Computed values

crystal & space group & system & method & remark & result & experimental value \\
\hline
tetragonal LaTa2Fe3 & P4/mmm, #123 & magnetic moments reversed on every other (100) plane & BEEF-vdW & doubtful: it includes the strain energy of another functional's geometry & energy relative to the ferromagnetic start 1.00 meV per Fe atom & - \\
monoclinic Mn6S4SeTe & Cm, #8 & +0.5% uniaxial deformation along [001] & SevenNet-0 (machine-learned potential) & not the ground state & energy relative to the unstrained cell 0.083 meV/atom; uniaxial stress, positive in tension 0.219 GPa & - \\
orthorhombic Fe2B3 & Cmcm, #63 & - & HSE06 & - & net magnetic moment 1.28 μB/atom & - \\
tetragonal MgPt6Ga & P4/mmm, #123 & - & HSE06 & - & elastic constant C33 313.2 GPa; elastic constant C44 110.3 GPa; Poisson's ratio (Hill average) 0.331; longitudinal speed of sound in a polycrystal 4.398 km/s; transverse speed of sound in a polycrystal 2.210 km/s; elastic Debye temperature 299.8 K & - \\
hexagonal BaZnIn & P63/mmc, #194 & - & PET-OMAD-S (machine-learned potential) & - & shear modulus (Hill average) 17.18 GPa; Young's modulus (Hill average) 43.63 GPa; energy relative to the C2/m structure 36.84 meV/atom; Poisson's ratio (Hill average) 0.270; longitudinal speed of sound in a polycrystal 3.019 km/s; transverse speed of sound in a polycrystal 1.695 km/s & - \\
trigonal Hf3PtS8 & P-3m1, #164 & - & rev-vdW-DF2 & - & formation energy -1.42 eV/atom & - \\
orthorhombic Bi3NbO7 & C2221, #20 & (010) plane strained biaxially by +0.8% & DD-RSH-CAM & - & calculated smallest direct gap 3.569 eV & - \\
EuFCl & P4/nmm & -1% uniaxial strain along [001] & r2SCAN & - & largest spin moment on one atom 6.597 μB; energy relative to the unstrained cell 0.388 meV/atom; uniaxial stress, positive in tension -0.520 GPa & - \\
RuCo2Pt5Ni2 & P2/m & - & HSE06 & doubtful & formation energy -0.34 eV/atom & - \\
trigonal Ti4Si2CN & P-3m1, #164 & - & HSE06 & - & formation energy -1.11 eV/atom & - \\
triclinic Cd2Hg4Se3S3 & P1, #1 & - & HSE06 & - & calculated smallest direct gap 0.648 eV & - \\
rhombohedral BiGa2FeO6 & R3, #146 & at the lattice parameters of BiIn2FeO6 & r2SCAN & - & net magnetic moment 0.50 μB/atom & - \\
Heusler MnCo2Si & Fm-3m, #225 & (001) biaxial strain, ε_∥ = +1.6%, ε_⊥ = 0 & PBEsol & - & net magnetic moment 1.25 μB/atom & unstrained MnCo2Si (Fm-3m): saturation moment per atom = 1.225 μB \\
ScSbSe3 & - & two-dimensional crystal, +0.8% in-plane biaxial strain & PBEsol & - & lowest optical phonon at the zone centre (negative if imaginary) 57.67 cm⁻¹ & - \\
orthorhombic TiTaCo5Pt & Pmm2, #25 & - & r2SCAN & - & density of states within about 0.2 eV of the Fermi level 0.662 states/eV per atom; shear modulus (Hill average) 149.1 GPa; Young's modulus (Hill average) 375.0 GPa; Poisson's ratio (Hill average) 0.258; longitudinal speed of sound in a polycrystal 6.076 km/s; transverse speed of sound in a polycrystal 3.472 km/s & - \\
tetragonal NbZrInAl & P4mm, #99 & - & MVS & doubtful & mean Fermi velocity 4.162 10⁵ m/s & - \\